{"formula": "tetragonal GaK4Br5", "sg": "I4", "case": "neutral point defect Vac_Br (6-fold site), 30-site supercell", "xc": "DD-RSH-CAM", "calculated largest gap near E_F [eV]": 2.901, "calculated energy separation between the highest filled and lowest empty states [eV]": 2.488, "net spin magnetization integrated over the cell [μ_B]": 1, "largest local magnetic moment (spin contribution) [μ_B]": 0.257}
{"formula": "monoclinic Ag2BC11F10", "sg": "Cm", "case": "large pair separation", "xc": "DFT-LDA", "calculated largest gap near E_F [eV]": 2.204, "calculated energy separation between the highest filled and lowest empty states [eV]": 0.000}
{"formula": "B-type Sc2O3", "sg": "C2/m", "case": "vanadium substitutional on Sc (site 3 of 3), 1-in-12 replacement", "xc": "DFT (PBEsol)", "calculated largest gap near E_F [eV]": 2.226, "calculated energy separation between the highest filled and lowest empty states [eV]": 0.162, "expt.": "undoped Sc2O3 (Ia-3): band gap 6.0 eV (approximate)"}
{"formula": "Cu2ZnSiSe4", "sg": "Pmn21", "case": "Cd substituting for Zn, 25% Cd", "xc": "r2SCANh", "calculated largest gap near E_F [eV]": 1.587, "calculated energy separation between the highest filled and lowest empty states [eV]": 1.587, "expt.": "undoped Cu2ZnSiSe4 (wurtz-stannite, Pmn21): band gap 2.2 eV (300 K, indirect)"}
{"formula": "tetragonal Ti3Sr4O10", "sg": "I4/mmm", "case": "point defect Zr_Sr (9-fold site), Zr doping level: 25%", "xc": "DFT (PBEsol)", "calculated largest gap near E_F [eV]": 2.246, "calculated energy separation between the highest filled and lowest empty states [eV]": 0.000, "expt.": "Ti3Sr4O10 (I4/mmm): band gap 3.39 eV (film, 49.3 nm, in the basal plane, ellipsometry and reflectivity)"}
{"formula": "CdZn2STe2", "sg": "I-4m2", "case": "neutral Zn interstitial, 30-atom cell", "xc": "HLE16", "calculated largest gap near E_F [eV]": 1.491, "calculated energy separation between the highest filled and lowest empty states [eV]": 1.491}
{"formula": "alpha-V2O5", "sg": "Pmmn", "xc": "HSE06 hybrid DFT", "remark": "doubtful: it relaxed to a cell whose proportions differ from the given one's by over 8%", "calculated largest gap near E_F [eV]": 3.659, "calculated energy separation between the highest filled and lowest empty states [eV]": 3.659, "expt.": "band gap 2.2 eV"}
{"formula": "CsAg2Br3", "sg": "Cmcm", "case": "S substituting for Br (4-fold site), 1 in 12", "xc": "DFT (PBEsol)", "calculated largest gap near E_F [eV]": 1.508, "calculated energy separation between the highest filled and lowest empty states [eV]": 0.026}
{"formula": "SnHfSSe3", "case": "neutral point defect Vac_Se (site 3 of 3) in a sheet, 24-site supercell", "xc": "LAK", "calculated largest gap near E_F [eV]": 0.962, "calculated energy separation between the highest filled and lowest empty states [eV]": 0.962}
{"formula": "BaWO4", "sg": "P21/m", "case": "S substituting for O (site 2 of 3), 1 in 16", "xc": "HSE06 hybrid DFT", "calculated largest gap near E_F [eV]": 3.721, "calculated energy separation between the highest filled and lowest empty states [eV]": 3.721}
{"formula": "monoclinic InSc3Y2N6", "sg": "P2/m", "case": "neutral point defect Vac_N (next to 1 In, 3 Sc and 2 Y), 24-site supercell", "xc": "optB88-vdW", "calculated largest gap near E_F [eV]": 0.386, "calculated energy separation between the highest filled and lowest empty states [eV]": 0.000}
{"formula": "TiSi4C5", "sg": "Imm2", "xc": "DD-r2SCANH", "calculated largest gap near E_F [eV]": 2.171, "calculated energy separation between the highest filled and lowest empty states [eV]": 2.171}
{"formula": "monoclinic BiSb3S6", "sg": "P2_1/m", "case": "point defect Hg_Sb (site 1 of 3), 1-in-12 replacement", "xc": "HSE06 hybrid DFT", "calculated largest gap near E_F [eV]": 1.464, "calculated energy separation between the highest filled and lowest empty states [eV]": 0.000}
{"formula": "orthorhombic Mo3WSe8", "sg": "Imm2", "xc": "optB88-vdW", "calculated largest gap near E_F [eV]": 0.906, "calculated energy separation between the highest filled and lowest empty states [eV]": 0.906}
{"formula": "MgTe", "sg": "R3m", "case": "Se substituting for Te (site 1 of 3), 1 in 21", "xc": "r2SCAN meta-GGA", "calculated largest gap near E_F [eV]": 3.082, "calculated energy separation between the highest filled and lowest empty states [eV]": 3.082, "expt.": "undoped MgTe (phase not stated): band gap 3.49 eV"}
{"formula": "monoclinic Ge7S3Se4", "sg": "Cm", "xc": "HISS", "calculated largest gap near E_F [eV]": 0.563, "calculated energy separation between the highest filled and lowest empty states [eV]": 0.563}
{"formula": "CaPb2SnTe4", "sg": "P2/m", "case": "neutral Sn-on-Te antisite (next to 1 Ca, 3 Pb and 2 Sn), 32-atom cell", "xc": "HSE06 hybrid DFT", "remark": "doubtful: the moment doesn't fit the electron count, so bands are partly filled on this k-mesh", "calculated largest gap near E_F [eV]": 0.575, "calculated energy separation between the highest filled and lowest empty states [eV]": 0.000, "net spin magnetization integrated over the cell [μ_B]": 1, "largest local magnetic moment (spin contribution) [μ_B]": 0.186}
{"formula": "γ-WO3", "case": "point defect As_W (site 2 of 2), 1-in-8 replacement", "xc": "HSE06 hybrid DFT", "remark": "doubtful: the cell isn't fully relaxed", "calculated largest gap near E_F [eV]": 2.383, "calculated energy separation between the highest filled and lowest empty states [eV]": 0.000, "net spin magnetization integrated over the cell [μ_B]": 0.500, "largest local magnetic moment (spin contribution) [μ_B]": 0.114, "expt.": "undoped WO3 (P21/c): band gap 2.7 eV (indirect)"}
{"formula": "tetragonal AlAgTe2", "sg": "I-42d", "case": "point defect As_Al, 1-in-8 replacement", "xc": "HSE06 hybrid DFT", "calculated largest gap near E_F [eV]": 1.652, "calculated energy separation between the highest filled and lowest empty states [eV]": 1.652, "expt.": "undoped AlAgTe2 (chalcopyrite, I-42d): band gap 2.35 eV"}
{"formula": "chalcopyrite InCuTe2", "xc": "HISS", "calculated largest gap near E_F [eV]": 1.332, "calculated energy separation between the highest filled and lowest empty states [eV]": 1.332, "expt.": "band gap 1.06 eV"}
{"formula": "FeB4O7", "sg": "Cmcm", "xc": "HSE06 hybrid DFT", "remark": "doubtful", "calculated largest gap near E_F [eV]": 3.876}
{"formula": "Cu4In3AlSe8", "sg": "P1", "case": "Ge substituting for In (site 3 of 3), 1 in 6", "xc": "HSE06 hybrid DFT", "remark": "doubtful", "calculated largest gap near E_F [eV]": 0.649, "expt.": "CuIn0.75Al0.25Se2 (alloy, I-42d): band gap 1.25 eV (film, long-wavelength edge of solar-cell quantum efficiency)"}
{"formula": "trigonal Ga5In3Se4S4", "sg": "P3m1", "case": "point defect I_Se (site 4 of 4), 1-in-12 replacement", "xc": "HSE06+D3(BJ)", "calculated largest gap near E_F [eV]": 1.368, "calculated energy separation between the highest filled and lowest empty states [eV]": 0.000}
{"formula": "monoclinic Zn2CdS3", "sg": "Cm", "case": "point defect Ag_Cd (site 2 of 2), 1-in-6 replacement", "xc": "DD-RSH-CAM", "calculated largest gap near E_F [eV]": 2.215, "largest local magnetic moment (spin contribution) [μ_B]": 0.188}